First-principles data

crystal; symmetry; method; r2SCAN Eg w/ SOC [eV]; experiment
In₂O₈SnTe; No. 65; r2SCAN + spin-orbit coupling; 1.37; -
Ag2Zr(SeO3)2F2; Cmce; r2SCAN + spin-orbit coupling; 2.50; band gap = 3.12 eV (powder, 295 K, diffuse reflectance)
PdSSi; No. 29; r2SCAN + spin-orbit coupling; 0.60; -
AgLa₂ScTe₅; No. 36; r2SCAN + spin-orbit coupling; 0.26; -